DFT results

TiMo6 (Fmmm) was studied in EAM (force field), where its atomic volume equals 16 Å³ per atom.
YPt3P (I4mm, No. 107) was studied in PBEsol, where its atomic volume equals 17 Å³ per atom.
Within PET-OMat-S (machine-learned potential), face-centered cubic nickel is found to have an atomic volume of 11 Å³ per atom. As measured, it has a volume of 10.94 Å³/atom (293 K, diffraction).
Within MACE-MPA-0 (machine-learned potential), La6P5S (C2/m) is found to have an atomic volume of 27 Å³ per atom.
Within HSE06, Hf2Ag5Au3 (Amm2, No. 38) is found to have an atomic volume of 18 Å³ per atom.
Within PET-OMat-S (machine-learned potential), ordered Ba0.5Sr1.5Zn (C2/m, No. 12) is found to have an atomic volume of 42 Å³ per atom.
HoSI (Pmmn) was studied in optPBE-vdW, where its atomic volume equals 35 Å³ per atom.
Within HSE06, Pt2SeSO8 (Amm2) is found to have an atomic volume of 12 Å³ per atom.
Within PBEsol, Ca3Ag3As2Sb (P-62m) is found to have an atomic volume of 22 Å³ per atom.
Within r2SCAN-L, Al5AsSe4 (Immm, No. 71) is found to have an atomic volume of 20 Å³ per atom.
Within PBEsol, VMo4Ir5 (P4/mmm, No. 123) is found to have an atomic volume of 14 Å³ per atom.
Within HSE06, CsK2Au3C6 (C2/m, No. 12) is found to have an atomic volume of 27 Å³ per atom.
ordered MgZr0.5Ti0.5 (P4mm, No. 99) was studied in EAM (force field) (remark: doubtful: it relaxed to a cell whose proportions differ from the given one's by over 8%), where its atomic volume equals 21 Å³ per atom.
CsTl2NbTe4 (I-42m, No. 121) was studied in r2SCAN+D3(BJ), where its atomic volume equals 39 Å³ per atom.
HfSnTaSe6 (R3) was studied in r2SCAN+D3(BJ), where its atomic volume equals 25 Å³ per atom.
Within r²SCAN, Cs2Rb2K4PdPt3Te8 (P1, No. 1) is found to have an atomic volume of 35 Å³ per atom.
alpha-silver metavanadate was studied in r²SCAN, where its atomic volume equals 14 Å³ per atom. In experiments on it, the volume is 14.08 Å³/atom (diffraction).
Within PBEsol, SrPbTe2 (P-31m) is found to have an atomic volume of 35 Å³ per atom.
CsI2F (P4/mmm) was studied in PBEsol, where its atomic volume equals 37 Å³ per atom.
In4Sn5 (C2/m, No. 12) was studied in PET-MAD-S 1.6 (machine-learned potential) (remark: doubtful: it relaxed to a cell whose proportions differ from the given one's by over 8%), where its atomic volume equals 27 Å³ per atom.
BaSrCaAg3O6 (Cm, No. 8) was studied in LDA, where its atomic volume equals 14 Å³ per atom.
ordered Mg0.25Hg0.25Zn0.5Se0.75S0.25 (Cm, No. 8) was studied in HSE06, where its atomic volume equals 25 Å³ per atom.
YV2Al4 (I4/mmm, No. 139) was studied in PBEsol, where its atomic volume equals 17 Å³ per atom.
Within optPBE-vdW, WRh3Al2 (P4/mmm, No. 123) is found to have an atomic volume of 14 Å³ per atom.
LaNi9In2 (P4/mbm, No. 127) was studied in PBEsol, where its atomic volume equals 13 Å³ per atom.
ordered TiIrSi0.5Ge0.5 (Pmn21, No. 31) was studied in HSE06, where its atomic volume equals 15 Å³ per atom.
antifluorite Mg2Ge (Fm-3m) was studied in r²SCAN, where its atomic volume equals 21 Å³ per atom.
Y5ZrN6 (C2/m) was studied in PBEsol, where its atomic volume equals 14 Å³ per atom.
V2FePt5 (Cmmm, No. 65) was studied in PBEsol (remark: doubtful), where its atomic volume equals 14 Å³ per atom.
Ni2AuAgSn4 (C2/m, No. 12) was studied in HSE06, where its atomic volume equals 20 Å³ per atom.
Within HSE06, CsMgP (P4/nmm, No. 129) is found to have an atomic volume of 30 Å³ per atom.
scandium pyrogermanate (P21/c, No. 14) was studied in r²SCAN, where its atomic volume equals 12 Å³ per atom.